1. Y2Se2Te (I-4m2): PBE (remark: without LO-TO splitting) highest optical phonon frequency at Γ 218 cm^-1
2. 1T-HfS2: r²SCAN+rVV10 (remark: without LO-TO splitting) highest optical phonon frequency at Γ 335 cm^-1 [experiment: highest zone-centre phonon 340.2 cm⁻¹ (1T, 300 K, Raman scattering)]
3. MnCoPd3Fe3 (Pmm2): SevenNet-l3i5 (machine-learned potential) (remark: without LO-TO splitting) highest optical phonon frequency at Γ 295 cm^-1
4. Ti4B3C (Pm): PET-OMAD-S (machine-learned potential) (remark: without LO-TO splitting) highest optical phonon frequency at Γ 791 cm^-1
5. VC (P-6m2), (0001)-plane biaxial strain: +2%: r²SCAN (remark: without LO-TO splitting) highest optical phonon frequency at Γ 501 cm^-1
6. GaInSb2 (P3m1): PBE (remark: without LO-TO splitting) highest optical phonon frequency at Γ 195 cm^-1
7. Ta3SeI7 (P63mc), at 2 GPa: PET-MAD-S 1.6+D3(BJ) (machine-learned potential) (remark: without LO-TO splitting) highest optical phonon frequency at Γ 286 cm^-1
8. AlNbO4 (Pbcn), (001)-plane biaxial strain: +2.4%: PBEsol (remark: without LO-TO splitting) highest optical phonon frequency at Γ 811 cm^-1
9. alpha-CaH2: PBE (remark: without LO-TO splitting) highest optical phonon frequency at Γ 1122 cm^-1
10. RuNiSi (F-43m): SevenNet-l3i5 (machine-learned potential) (remark: without LO-TO splitting) highest optical phonon frequency at Γ 312 cm^-1
11. rutile (TiO2), +4.5% axial strain in the [110] direction: PBEsol (remark: without LO-TO splitting) highest optical phonon frequency at Γ 762 cm^-1 [experiment: unstrained TiO2 (rutile, P42/mnm): highest zone-centre phonon 826 cm⁻¹ (single crystal, B2g mode)]
12. ScAsSe2Te, two-dimensional structure: PET-OMat-S (machine-learned potential) (remark: without LO-TO splitting) highest optical phonon frequency at Γ 274 cm^-1
13. CoPtPdNi (P4mm): EAM (force field) (remark: without LO-TO splitting) highest optical phonon frequency at Γ 253 cm^-1
14. diamond-cubic Ge (Fd-3m): GFN1-xTB (tight binding) (remark: without LO-TO splitting) highest optical phonon frequency at Γ 227 cm^-1 [experiment: highest zone-centre phonon 301 cm⁻¹ (Raman spectroscopy)]
15. SrIn2TiO6 (R32): PET-OMat-S (machine-learned potential) (remark: without LO-TO splitting) highest optical phonon frequency at Γ 669 cm^-1
16. Ga6PAs5 (P3m1): MACE-MPA-0 (machine-learned potential) (remark: without LO-TO splitting) highest optical phonon frequency at Γ 339 cm^-1
17. orthorhombic SiSe2 (Ibam), (001)-plane biaxial strain: -1.5%: r²SCAN+D3(BJ) (remark: without LO-TO splitting) highest optical phonon frequency at Γ 507 cm^-1 [experiment: unstrained SiSe2 (bulk chain structure of edge-sharing tetrahedra, Ibam): highest zone-centre phonon 515 cm⁻¹ (Raman)]
18. YSc3GaN5 (R3m), on the lattice of YSc3InN5: PBE (remark: without LO-TO splitting) highest optical phonon frequency at Γ 585 cm^-1
19. ScInN2 (P-6m2): PBEsol (remark: without LO-TO splitting) highest optical phonon frequency at Γ 539 cm^-1
20. Nb4SbAsN2 (Pc): PET-OMat-S (machine-learned potential) (remark: without LO-TO splitting) highest optical phonon frequency at Γ 650 cm^-1
21. In3TeSeS (Cm): PBE+D3(BJ) (remark: without LO-TO splitting) highest optical phonon frequency at Γ 281 cm^-1
22. CuAu-ordered AgInSe2 (P-4m2), -1.5% biaxial strain in the (110) plane: PBEsol (remark: without LO-TO splitting) highest optical phonon frequency at Γ 204 cm^-1 [experiment: unstrained AgInSe2 (I-42d): highest zone-centre phonon 219 cm⁻¹ (single crystal, polarised far-infrared reflectivity at room temperature)]
23. Cs2NaNiF6 (Fm-3m): SevenNet-l3i5 (machine-learned potential) (remark: without LO-TO splitting) highest optical phonon frequency at Γ 352 cm^-1
24. InGa4As5 (R3m): PBE (remark: without LO-TO splitting) highest optical phonon frequency at Γ 259 cm^-1